Simulation summary

MN12-SX gives monoclinic Ga2S3 (at 2 gigapascals) a theoretical minimum direct energy gap of 3.139 eV. As measured, Ga2S3 (Cc) at ambient pressure has a band gap of 2.8 eV.
r²SCAN gives B2CaO6Sn in R-3c a theoretical minimum direct energy gap of 5.054 eV.
HSE predicts that Cd2S2Se3Zn3 in Imm2 (uniaxial strain ε = -0.75% along [010]) has a theoretical minimum direct energy gap of 2.018 eV.
HSE06+D3(BJ) predicts that N2S3O in Cc has a theoretical minimum direct energy gap of 3.236 eV.
HSE gives orthorhombic FeSe2 (biaxially strained by +1% in the (010) plane) a theoretical minimum direct energy gap of 2.182 eV.
optB88-vdW predicts that AlB2N3 in Imm2 (+2% biaxial strain in the (010) plane) has a theoretical minimum direct energy gap of 3.653 eV.
r²SCAN predicts that Ca2S2Se3TeZn4 in C2 has a theoretical minimum direct energy gap of 1.817 eV.
r²SCAN predicts that barium indium oxide (BaIn2O4) in Fd-3m (at 3 gigapascals) has a theoretical minimum direct energy gap of 2.489 eV. When BaIn2O4 (monoclinic, P21/c) at ambient pressure is measured, the band gap is 2.8 eV (powder, diffuse reflectance).
RS-DDH gives AlP in P42/mnm (+1.5% biaxial strain in the (100) plane) a theoretical minimum direct energy gap of 2.436 eV. Experiment gives unstrained AlP (F-43m) a smallest direct gap of 3.62 eV.
optB88-vdW predicts that 1T-Se2Sn in P-3m1 (uniaxial strain ε = +0.75% along [1-100]) has a theoretical minimum direct energy gap of 0.940 eV. In the lab, unstrained Se2Sn (CdI2 type, P-3m1) shows a smallest direct gap of 1.97 eV (single crystal, 77 K, allowed direct transitions, optical absorption edge).
HISS predicts that sodium silver indium chloride (NaAg2InCl6) in R3 (-4.5% biaxial strain parallel to (0001), zero out-of-plane strain) has a theoretical minimum direct energy gap of 4.190 eV.
LDA predicts that CdP2Si chalcopyrite (uniaxial strain ε = +1% along [100]) has a theoretical minimum direct energy gap of 1.160 eV. Experimentally, unstrained CdP2Si (chalcopyrite, I-42d) has a smallest direct gap of 2.65 eV (293 K, thermoreflectance).
DD-RSH-CAM predicts that wurtzite ZnS in P63mc (-2.4% uniaxial strain along [11-20]) has a theoretical minimum direct energy gap of 3.930 eV. Measurements on unstrained ZnS (2H, P63mc) find a band gap of 3.91 eV (2 K, gap at Gamma).
HSE predicts that cesium tin hydride (CsSnH) in Ama2 has a theoretical minimum direct energy gap of 1.138 eV, a reciprocal of the direction-averaged inverse hole effective mass of 1.934 m_e, a G_Hill of 6.18 GPa, an isotropic Young's modulus in the Voigt–Reuss–Hill (VRH) scheme of 15.87 GPa, an isotropic Poisson ratio (VRH) of 0.285 and a speed of sound (longitudinal, polycrystalline) of 2.256 km/s.
B1WC predicts that magnesium cadmium zinc oxide (Mg4CdZnO6) in P-3m1 has a theoretical minimum direct energy gap of 3.671 eV and an optical transition energy (median) of 11.63 eV.
HSE gives lanthanum scandium indium oxide (LaScIn2O6) in R-3 a theoretical minimum direct energy gap of 4.525 eV.